## RbCoO6Cl in P312
r2SCAN results
volume: 13.3 Å³/atom

## monoclinic Al₂SSe₂ in Cc, -1% uniaxial strain along [001]
PBEsol results
volume: 23.5 Å³/atom

## full-Heusler VCo₂Si
PET-OMat-S (machine-learned potential) results
volume: 11.4 Å³/atom

## TaWMoS6 in Cm, -1% biaxial strain in the (001) plane
rev-vdW-DF2 results
volume: 17.9 Å³/atom

## HgMg3S3Te in R3m
PET-OMat-S (machine-learned potential) results
volume: 26.2 Å³/atom

## monoclinic Hf₂VSe₆ in C2/m
rev-vdW-DF2 results
volume: 23.9 Å³/atom

## trigonal Ga₆Se₅S in P3m1
PET-OMAD-S+D3(BJ) (machine-learned potential) results
volume: 22.4 Å³/atom

## rhombohedral Bi₂Se₂Te in R3m
PET-OMAD-S+D3(BJ) (machine-learned potential) results
volume: 28.1 Å³/atom
measured: Bi2Se2Te (R-3m): volume 29.43 Å³/atom (diffraction)

## trigonal Ga₅AlP₄Sb₂ in P3m1
r2SCAN results
volume: 23.0 Å³/atom

## tetragonal TaNbZn₆ in P4/mmm
HSE06 results
volume: 15.1 Å³/atom

## orthorhombic AgSbSe in Pnma, -0.8% uniaxial strain along [001]
r2SCAN results
volume: 29.5 Å³/atom

## Nb7Pt in R-3m
r2SCAN results
volume: 17.5 Å³/atom

## monoclinic C₁₀H₁₀Br₆IN₂P in C2/m, at 3 GPa
HSE06+D3 results
volume: 13.9 Å³/atom

## cubic Au₁₂Zn₃Cu in Im3̄m, -2.4% biaxial strain in the (001) plane
r2SCAN results
volume: 16.4 Å³/atom

## hexagonal BaTaAs₂ in P6₃/mmc
PBEsol results
volume: 23.7 Å³/atom

## wurtzite MgSe, -1.5% uniaxial strain along [11-20]
HSE06 results
volume: 26.1 Å³/atom

## IrCo2AgAl4 in R-3m
r2SCAN results
remark: doubtful: the cells may be in different spin or electronic states, so their differences needn't come from the stated change
volume: 13.0 Å³/atom

## rhombohedral Sr₃CoPtO₆ in R3̄c
PET-OMat-S (machine-learned potential) results
volume: 14.0 Å³/atom

## cubic CsAu in Pm3̄m, at 2 GPa
PBEsol results
volume: 32.8 Å³/atom
measured: CsAu (Pm-3m) at ambient pressure: volume 38.60 Å³/atom (293 K, diffraction)

## monoclinic Ti₂V₂C₃ in C2/m, -0.75% biaxial strain in the (001) plane
PET-MAD-S 1.6 (machine-learned potential) results
volume: 10.7 Å³/atom

## trigonal Ir₂Ni in P3̄m1, -0.75% biaxial strain in the (11-20) plane
r2SCAN+rVV10 results
volume: 12.9 Å³/atom

## orthorhombic Ta₂NbIr₃Ga₃ in Ama2
PET-OMat-S (machine-learned potential) results
volume: 15.8 Å³/atom

## cubic perovskite AgZnF₃
LDA results
volume: 11.8 Å³/atom
measured: volume 11.77 Å³/atom (diffraction)

## monoclinic Ag₂BiTlSe₄ in C2/m
PBEsol results
volume: 23.1 Å³/atom